{"formula": "YNi2B2C", "sg": "I4/mmm, No. 139", "case": "at 15 gigapascals", "xc": "DFT-r2SCAN", "volume [Å3/atom]": 10.0}
{"formula": "CdZn4Te5", "sg": "I-4m2, No. 119", "xc": "DFT-PBEsol", "volume [Å3/atom]": 29.1}
{"formula": "RhCuAl2", "sg": "Fm-3m, No. 225", "xc": "optB88-vdW", "volume [Å3/atom]": 13.5}
{"formula": "ScInN2", "sg": "C2/m, No. 12", "case": "biaxially strained by -1.5% in the (001) plane", "xc": "DFT-PBEsol", "volume [Å3/atom]": 11.7}
{"formula": "WNb6", "sg": "Fmmm", "case": "+2.4% uniaxial strain along [100]", "xc": "DFT-PBEsol", "volume [Å3/atom]": 17.3}
{"formula": "CoPtNi2Si4", "sg": "Pm, No. 6", "xc": "SevenNet-l3i5 (machine-learned potential)", "volume [Å3/atom]": 12.8}
{"formula": "W3Mo", "sg": "C2/m, No. 12", "case": "Immm ordering", "xc": "PW91", "volume [Å3/atom]": 16.1}
{"formula": "HfO2", "sg": "Pca21", "case": "at 9 GPa", "expt.": "HfO2 (P21/c) at ambient pressure: volume 11.53 Å³/atom (diffraction)", "xc": "DFT-r2SCAN", "volume [Å3/atom]": 10.6}
{"formula": "VNiSi", "sg": "F-43m, No. 216", "xc": "SevenNet-l3i5 (machine-learned potential)", "volume [Å3/atom]": 13.7}
{"formula": "CuAu-ordered Ga2AsSb", "sg": "P-4m2, No. 115", "xc": "DFT-PBEsol", "volume [Å3/atom]": 25.6}
{"formula": "Ga3InSb4", "sg": "P-43m", "xc": "revPBE", "volume [Å3/atom]": 32.9}
{"formula": "Pb5STe4", "sg": "I4/mmm", "xc": "GFN1-xTB (tight binding)", "volume [Å3/atom]": 28.7}
{"formula": "NbSF2", "sg": "P4/mmm, No. 123", "case": "biaxially strained by -3% in the (001) plane", "xc": "MS2", "volume [Å3/atom]": 18.3}
{"formula": "Be2NiZnAl2", "sg": "Pm", "case": "at 12 GPa", "xc": "DFT-PBE", "volume [Å3/atom]": 11.9}
{"formula": "R8 Ge", "sg": "R-3", "expt.": "Ge (Fd-3m): volume 22.63 Å³/atom (298 K, diffraction)", "xc": "GFN1-xTB (tight binding)", "volume [Å3/atom]": 22.4}
{"formula": "HfNbSi2", "sg": "Pmmm", "xc": "DFT-PBEsol", "volume [Å3/atom]": 16.2}